According to GLLB-SC, TlSe-type InTlTe$_2$ has a hole mass (harmonic mean over directions) of 0.477 m_e. According to GGA-PBEsol, Mg$_4$As$_2$S (P$\bar{6}$m2, hexagonal) (P$\bar{6}$m2 ordering, 50% unlike pairs) has a computed band gap of 0.00 eV. At the r²SCAN level, B2 MgAg (Pm-3m) shows a lattice constant a of 3.300 Å, a density of 6.108 g/cm³ and a mean distance to the nearest neighbour of 2.858 Å. When it is measured, a = 3.313 Å (295 K) and the density is 6.05 g/cm³ (beta', single crystal, 250 K). At the r2SCAN+D3(BJ)+SOC level, β-pyrochlore Os$_2$CsO$_6$ (pressure: 3 GPa) shows a volume of 14.2 Å³/atom. At the GGA-PBEsol level, Pb2O3 (P21/c) (+1.2% uniaxial strain along [100]) shows a longest distance from O to its first shell of neighbours of 2.461 Å and a mean transverse strain of -0.313 %. At the rSCAN level, AlCuSiSe$_4$ (I$\bar{4}$, tetragonal) (remark: doubtful: it includes the strain energy of another functional's geometry) shows a formation energy of -0.64 eV/atom. According to GGA-PBE, ZrTiO4 (I-4m2) (-1% biaxial strain in the (001) plane) has a volume of 13.1 Å³/atom. At the HSE06+D3(BJ) level, Rb2ClBr (P4/mmm) shows a computed smallest direct gap of 5.403 eV. At the LDA level, PbSnNi$_3$S$_2$ (R$\bar{3}$m, rhombohedral) (+3% equibiaxial strain in (0001)) shows a computed band gap of 0.00 eV. According to GGA-PBE, α-AlAsO$_4$ (same cell size and shape as AlPO$_4$) has a computed band gap of 3.94 eV. According to SevenNet-0 (machine-learned potential), VHfN$_2$ (P4/mmm, tetragonal) (remark: not the ground state) has a bulk modulus of 287 GPa. At the MS2 level, Li2ScTaRh4 (R-3m) shows a density of states within about 0.2 eV of the Fermi level of 0.479 states/eV per atom. At the r²SCAN level, 8H-ZnS ([0001] axis strained uniaxially by +3%) shows a computed smallest direct gap of 2.538 eV. When unstrained ZnS (8H, P63mc) is measured, the band gap is 3.83 eV. At the MACE-MPA-0 (machine-learned potential) level, Pb$_2$STe (Pmm2, orthorhombic) (-3% equibiaxial strain in (100)) shows an energy relative to the unstrained cell of 11.12 meV/atom and a mean in-plane stress, positive in tension of -1.884 GPa. At the SevenNet-l3i5 (machine-learned potential) level, Al$_2$Ga$_3$InN$_6$ (Pm, monoclinic) ([010] axis strained uniaxially by -1%) shows an energy relative to the unstrained cell of 0.841 meV/atom and a uniaxial stress, positive in tension of -2.299 GPa. According to PBE+D3, PbSiP$_2$ (P3m1, trigonal) has a volume of 26.2 Å³/atom. According to GGA-PBEsol, InPbLi$_2$ (Fm$\bar{3}$m, cubic) has a volume of 20.1 Å³/atom. According to GGA-PBEsol, GeSi3O8 (P321) (+2% biaxial strain in the (0001) plane) (remark: doubtful) has a longest distance from O to its first shell of neighbours of 1.757 Å. At the PET-OMat-S (machine-learned potential) level, SnSe$_2$ (I$\bar{4}$2d, tetragonal) shows an elastic constant C44 of 10.54 GPa, a Poisson's ratio (Hill average) of 0.218, a longitudinal speed of sound in a polycrystal of 1.903 km/s, a transverse speed of sound in a polycrystal of 1.143 km/s and an elastic Debye temperature of 115.5 K. When SnSe2 (1T, CdI2-type, P-3m1) is measured, the Debye temperature is 180 K (powder, calorimetric, low-temperature heat capacity). At the LDA level, Pt2CuAl (P4/mmm) (+1.5% uniaxial strain along [110]) shows a lattice constant a of 3.954 Å, a lattice constant c of 3.439 Å, a density of 14.84 g/cm³, a mean distance to the nearest neighbour of 2.620 Å, a shortest distance from Pt to its first shell of neighbours of 2.620 Å and a longest distance from Pt to its first shell of neighbours of 2.817 Å. According to r²SCAN, SnAuLi$_2$ (F$\bar{4}$3m, cubic) (-1.2% equibiaxial strain in (111)) has a lattice constant a of 6.435 Å, a density of 8.215 g/cm³, a mean distance to the nearest neighbour of 2.772 Å, a shortest distance from Au to its first shell of neighbours of 2.770 Å, a longest distance from Au to its first shell of neighbours of 2.836 Å and a strain normal to the (111) plane of 0.545 %. In the lab, unstrained SnAuLi2 (F-43m) shows a = 6.438 Å (diffraction). According to GGA-PBEsol, Ge5Si3 (Pmm2) has a lattice constant a of 3.940 Å, a lattice constant b of 7.879 Å, a lattice constant c of 5.570 Å, a density of 4.297 g/cm³ and a mean distance to the nearest neighbour of 2.404 Å. According to GGA-PBE, Te$_2$MoO$_9$ (P4/mmm, tetragonal) (same cell size and shape as W$_2$MoO$_9$) has a density of states within about 0.4 eV of the Fermi level of 0.192 states/eV per atom. According to LDA, WTa$_3$S$_8$ (Imm2, orthorhombic) (+2.4% equibiaxial strain in (010)) (remark: doubtful) has a density of states within about 0.4 eV of the Fermi level of 0.521 states/eV per atom.